Calculated properties

At the PBEsol level, ZrCo2Al (P4/mmm) (P4/mmm order with 67% unlike pairs) shows a volume of 13.5 Å³ per atom.

At the PBEsol level, CdCoF5 (Immm) shows a volume of 14.2 Å³ per atom.

According to r2SCAN, Cu3As2O8 (P-1, triclinic) (remark: not the ground state) has a magnetic moment of 0.23 μB per atom.

According to MACE-MPA-0 (machine-learned potential), Al6N2P3Sb (Pm, monoclinic) has a shear modulus (Hill average) of 36.80 GPa, a Young's modulus (Hill average) of 97.63 GPa, a Poisson's ratio (Hill average) of 0.327, a longitudinal speed of sound in a polycrystal of 6.712 km/s, a transverse speed of sound in a polycrystal of 3.407 km/s and an elastic Debye temperature of 436.6 K.

According to r2SCAN, TaCo2Al5 (I4/mmm) has a bulk modulus of 162 GPa.

According to LDA, Ba2Bi2O5 (Ima2) (-1.5% biaxial strain in the (001) plane) has a calculated smallest direct gap of 1.691 eV.

According to HSE06, Cs4CdSc2Cl12 (R-3m, rhombohedral) (shear strain of +2.25% between the [11-20] and [1-100] directions) (remark: doubtful) has a hole mass (harmonic mean over directions) of 1.998 m_e.

According to LDA, Ni2AuSn (F-43m, cubic) has a density of states within about 0.2 eV of the Fermi level of 0.561 states/eV per atom and a mean Fermi velocity of 6.323 10⁵ m/s.

At the PBEsol+SOC level, NiV2Si2 (P4/mbm) shows a calculated band gap of 0.00 eV.

At the PBEsol level, MgHgGe2P4 (I-4) shows a hole mass (harmonic mean over directions) of 0.229 m_e and a median energy of the optical transitions of 3.431 eV.

According to HSE06, LaYMgAl (P4mm, tetragonal) has a density of states within about 0.2 eV of the Fermi level of 0.480 states/eV per atom and a mean Fermi velocity of 3.937 10⁵ m/s.

According to HSE06, CaAc2O4 (I4/mmm, tetragonal) has a calculated smallest direct gap of 4.065 eV.

At the WC level, CsTaBr6 (R-3, rhombohedral) shows a hole mass (harmonic mean over directions) of 1.609 m_e.

According to r2SCAN, Nb2Rh2GaBi (I-42d) (remark: doubtful) has an electron effective mass of 0.25 electron masses.

According to LDA+U, CaCoF6 (R-3m, rhombohedral) has a magnetic moment of 0.63 μB per atom.

According to PET-MAD-S 1.6+D3(BJ) (machine-learned potential), YTaO4 (Cmc2_1, orthorhombic) (-1.5% uniaxial deformation along [001]) has a volume of 12.8 Å³ per atom. Measurements on unstrained YTaO4 (P2/c) find a volume of 12.25 Å³/atom (diffraction).